Within GGA-PBEsol, tetragonal MoB is found to have a modulus of elasticity in shear of 216 GPa and an elastic modulus of 533 GPa. When MoB (I41/amd) is measured, the Young's modulus is 345 GPa (α, 298 K).
Within Boltzmann equation in r2SCAN, with Hf's mass set to 28, HfSi2O6 (P42/mnm) (temperature: 300, grain: 20, mass of: Hf, mass: 28.0) is found to have a share of κ_lat due to interband phonon tunnelling at room temperature (r2SCAN, Boltzmann equation, mass substitution on one element) of 12.25 %, a four-phonon scattering fraction for heat-carrying modes at room temperature from the Boltzmann transport equation with r2SCAN and an altered atomic mass for one element of 3.5 %, a mean free path above which phonons carry half of the heat at room temperature (Boltzmann transport equation, r²SCAN, altered mass for one element) of 9.5 nm, an a-axis lattice thermal conductivity κ_lat at room temperature with mass substitution on one element (r2SCAN, phonon BTE) of 10.00 W/m-K, a phonon thermal conductivity along the b axis at room temperature from r²SCAN Boltzmann transport calculations with the mass of one atomic species modified of 10.00 W/m-K and a r²SCAN Boltzmann transport lattice thermal conductivity κ_lat along c at room temperature with an artificial mass for one element of 13.72 W/m-K.
Within r²SCAN, ZnGa2S4 (P-42m) is found to have a max. principal κL (300 K, BTE, r2SCAN) of 16.70 W/m-K.
Mg2TeSe (R3m) (temperature: 300) was studied in Boltzmann equation in the hybrid HSE06, where its orientationally averaged κph at room temperature from the BTE with HSE06 force constants equals 12.61 W/m-K, its HSE06-BTE phonon thermal conductivity at room temperature, minimised over all directions equals 10.82 W/m-K, its κL,max/κL,min at room temperature (HSE06, BTE) equals 1.25 and its mean relative phonon linewidth at room temperature (BTE, HSE06) equals 0.87 %.
Within Meep, on r2SCAN, intermetallic SrPd2Cd9 (I41/amd) is found to have an ER of the wire-grid polarizer (WGP) at 365 nm of 21.5 dB and a wire-grid transmittance T at λ = 365 nm of 67 %.
magnesium scandium sulfide (MgSc2S4) (Fd-3m) was studied in r²SCAN, where its calculated VBM–CBM gap equals 1.99 eV. Experimentally, it has a band gap of 3.0 eV (powder, 300 K, optical).
The (010) surface plane of alpha-TiO (C2/m) was studied in r²SCAN, where its specific surface energy equals 1.37 J/m2.
Within r²SCAN, moganite (SiO2) is found to have a r2SCAN-BTE κl ∥ a at room temperature of 7.33 W/m-K, a BTE-calculated b-direction phonon thermal conductivity κph at room temperature in r2SCAN of 3.57 W/m-K, a c-axis lattice thermal conductivity at room temperature from the Boltzmann transport equation with r2SCAN of 6.49 W/m-K, a phonon MFP at 50% of cumulative κL at room temperature from the Boltzmann transport equation with r2SCAN of 9.0 nm, an average LTC at room temperature excluding isotope scattering, from r2SCAN Boltzmann transport calculations of 5.88 W/m-K and a 4ph scattering rate Γ_4ph normalised by the total rate for heat-carrying modes at room temperature (BTE with r2SCAN force constants) of 24.4 %. Measurements on SiO2 (quartz, P3121) find a thermal conductivity of 13 W/(m K) (single crystal, along c, approximate value). Measurements on SiO2 (α-quartz, P3121) find a thermal conductivity of 6.5 W/(m K) (single crystal, in the basal plane).
Within an optimally tuned hybrid (PBE-based, with a spin-orbit correction), silver magnesium aluminum selenide (AgMg2AlSe4) (I-42m) is found to have a calculated Eg^dir − Eg (optimally tuned hybrid) of 0.00 eV.
Within r²SCAN, the (11-23) surface plane of intermetallic Dy2Cr2Fe12Al3 (R-3m) is found to have a specific surface energy of 1.83 J/m2.
MgTeO4 (P2/c) (temperature: 900, bands: hse06, carriers: holes, doping: 19) was studied in phonons at Γ and the response to a field (r2SCAN+rVV10), where its static dielectric constant εs (AMSET input) equals 9.6 and its effective polar phonon energy equals 73 meV.
Within HSE, strontium zinc nitride (SrZn2N2) (P-3m1) is found to have a calculated smallest direct gap of 1.65 eV, a volumetric mass density of 6.09 g/cm^3 and an energy above the convex hull of competing phases of 14 meV per atom. As measured, it has a band gap of 1.6 eV (powder).
strontium titanium oxide (Sr2Ti3O8) (Cmmm) was studied in G0W0@r2SCAN, with spin-orbit coupling where it matters, averaged at 300 K, over all directions, where its average electron effective mass me* from G0W0 equals 0.94 m₀.
NbI2Cl2 (Immm) was studied in r2SCAN+rVV10, where its max. principal κL (300 K, BTE, r2SCAN) equals 4.14 W/m-K.
The (132) surface plane of intermetallic SmCuIn2 (Cmcm) was studied in r²SCAN, where its workfunction equals 3.88 eV.
Within rev-vdW-DF2, Ge2Te3 (R-3) is found to have a volumetric mass density of 5.35 g/cm^3 and an energy above the convex hull of competing phases of 101 meV per atom.
LaNi2GeAs (P4/nmm) was studied in r²SCAN, where its ρ(300 K) for 8 nm × 8 nm wire (r2SCAN, SOC-corrected where applicable) equals 36.9 uOhm cm, its electron transport relaxation time τtr at room temperature (Drude model, r2SCAN, incl. any SOC correction) equals 9.9 fs, its r2SCAN Ziman electron-phonon resistivity at 77 K, SOC-corrected where applicable equals 4.64 uOhm cm, its unscreened plasma frequency ωp from the r²SCAN functional equals 4.41 eV, its phonon-limited TCR at room temperature (r2SCAN, including any SOC correction) equals 0.353 % per K and its ρ_max/ρ_min over directions (r2SCAN, SOC-corrected where applicable) equals 1.44.
Within r2SCAN+rVV10, scandium niobium oxide (ScNb2O6) (P42/mnm) is found to have a formation energy from the elements of -3.18 eV/atom.
Within r2SCAN+rVV10, the (11-23) surface of Ta2Be3Zn (R-3m) is found to have a workfunction of 4.28 eV.
Within r2SCAN+D4, Sb4Te2S (R-3m) is found to have a V/N of 30.8 Å^3/atom.
B3 BeTe was studied in r²SCAN, where its max. principal κL (300 K, BTE, r2SCAN) equals 77.28 W/m-K.
Within rev-vdW-DF2, Bi3AsTe3S3 (R3m) is found to have a V/N of 28.6 Å^3/atom.
Within r2SCAN+rVV10, Tl2BeGeTe4 (I-42m) is found to have a bulk modulus of 30 GPa.
Within Boltzmann equation in r2SCAN+U, manganese iron tantalum oxide (Mn2FeTaO6) (R3) is found to have a κC/(κP + κC) at room temperature (r2SCAN+U phonon BTE) of 7.50 % and a mean phonon Γ/ω (r2SCAN+U, 300 K) of 2.8 %.
ZnGa2O4 spinel was studied in r2SCAN0, where its calculated smallest direct gap equals 5.94 eV, its calculated band gap with SOC equals 5.73 eV, its volumetric mass density equals 6.31 g/cm^3 and its energy above the convex hull of competing phases equals -57 meV per atom. As measured, ZnGa2O4 (Fd-3m) has a density of 6.17 g/cm³ (spinel, single crystal).
Zn2SnGeP4 (I-4) (temperature: 300, grain: 20, mass of: Sn, mass: 72.6) was studied in Boltzmann equation in the hybrid HSE06, with Sn's mass set to 72.6, where its relative coherence contribution to the lattice thermal conductivity at room temperature (BTE, HSE06, mass of one element modified) equals 0.36 %, its relative contribution of four-phonon processes to the scattering of heat-carrying modes at room temperature, from the HSE06 Boltzmann transport equation with the atomic mass of one element modified equals 9.2 %, its phonon mean free path at 50% cumulative lattice thermal conductivity at room temperature (BTE, HSE06, one element's mass changed) equals 486.9 nm, its κL along a at room temperature (HSE06 BTE, one element's mass changed) equals 35.00 W/m-K, its κL along b at room temperature (BTE, HSE06, one element's mass modified) equals 35.00 W/m-K and its lattice thermal conductivity along the c axis at room temperature (BTE, HSE06) with the atomic mass of one element altered equals 35.04 W/m-K.
Within HSE06+D3, ZnCrO4 (Cmcm) is found to have a formation energy from the elements of -1.48 eV/atom.
Within r2SCAN's bands fitted to HSE06's (with spin-orbit coupling), stannite-type Cu2ZnGeS4 (temperature: 300, bands: hse06, carriers: electrons, doping: 19) is found to have an energy gap Eg of the band structure used, at the HSE06+SOC level of 1.70 eV.
ThRu2Si2 (I4/mmm) was studied in r²SCAN, where its plasma frequency anisotropy ωp,mid/ωp,max along the principal axes equals 0.61, its flat-surface absorptance averaged over the solar spectrum equals 51 %, its light transmittance τv of a layer of thickness 10 nm under daylight illumination equals 27 %, its localized surface plasmon resonance quality factor −ε1/ε2 at 633 nm equals 0.00, its reflectivity at 633 nm equals 45 % and its polarization contrast in reflectance at 633 nm equals 8 points.
Within DD-r2SCANH, BeAl2SiN4 (Pc) is found to have a difference between the lowest direct and fundamental band gaps (E_dir − Eg) in DD-r2SCANH of 0.12 eV.
Within r²SCAN, potassium vanadium oxide (KV3O7) (Pmmn) is found to have a modulus of elasticity in shear of 26 GPa and an elastic modulus of 62 GPa.
Within evGW0 from r2SCAN, magnesium zinc telluride (MgZnTe2) (P-4m2) is found to have an Eg^dir (evGW₀) of 3.19 eV.